Calculated properties

formula, space group, case, theory, remark, result, experiment
MnSe, P6_3mc, -, TPSSh, not the ground state, largest spin moment on one atom 4.514 μB, -
ordered K0.5Na0.5NbS3, Cm, -, DFT (PBEsol), -, formation energy -1.00 eV/atom, -
In4N3P, R3m, -, DFT (r2SCAN), -, density 6.190 g/cm³; mean distance to the nearest neighbour 2.208 Å; lattice constant a 3.670 Å; lattice constant c 36.72 Å; mean distance from the In site to its first shell of neighbours 2.205 Å, -
LaSO, Cmce, -, TASK, -, onset of strong absorption (10 per μm) 4.306 eV; reflectance at 589 nm 14.74 %; refractive index at 589 nm 2.246; extinction coefficient at 589 nm 0.000; refractive index at 193 nm 2.256; extinction coefficient at 193 nm 0.766, -
Ga2PtNiN, P4/mmm, at 10 GPa, WC, -, density of states within about 0.2 eV of the Fermi level 0.369 states/eV per atom, -
ThSi2-type YSi2, -, +1.2% (001) biaxial strain, PET-OMat-S (machine-learned potential), -, volume 19.4 Å³/atom, unstrained YSi2 (P6/mmm): volume = 17.71 Å³/atom (diffraction)
In3Al2P5, R3m, -, DFT (PBEsol), -, volume 23.3 Å³/atom, -
PtCuGaZn, F-43m, with the lattice vectors of PtCuGaAl, WC, -, density of states within about 0.2 eV of the Fermi level 0.283 states/eV per atom; mean Fermi velocity 11.16 10⁵ m/s, -
B19 TiPt, Pmma, -, WC, doubtful: it includes the strain energy of another functional's geometry, formation energy -0.93 eV/atom, -
InB3P3As, Cm, -1% biaxial strain in the (001) plane, hybrid DFT (HSE06), doubtful, calculated band gap 0.29 eV, -
ordered BaZr0.5Hf0.5O3, P4/mmm, -, SCAN, -, electron effective mass 0.52 m_e, -
CoNiFeCu, Pmm2, +1.5% (001) biaxial strain, DFT (PBEsol), -, volume 11.0 Å³/atom, -
ordered Sr0.5Ca0.5NbO3, Pmn2_1, +1.5% [010] uniaxial strain, DFT (r2SCAN), -, lattice constant a 7.959 Å; lattice constant b 5.755 Å; lattice constant c 5.576 Å; density 5.325 g/cm³; mean distance to the nearest neighbour 2.124 Å; shortest distance from Sr to its first shell of neighbours 2.540 Å, -
Ge2Bi2Se5, -, "free-standing 2D crystal, -0.5% equibiaxial in-plane strain", sX-LDA, -, ionization potential 6.04 eV, -
MgGeS3, Pnma, -, LAK, -, onset of strong absorption (10 per μm) 1.641 eV; reflectance at 589 nm 34.34 %; refractive index at 589 nm 3.417; extinction coefficient at 589 nm 1.144; refractive index at 193 nm 2.465; extinction coefficient at 193 nm 1.950, -
fergusonite LuNbO4, C2/c, -2% uniaxial strain along [010], DFT (PBEsol), -, "hole mass (harmonic mean over directions) 1.792 m_e; energy relative to the unstrained cell 3.163 meV/atom; uniaxial stress, positive in tension -4.388 GPa", -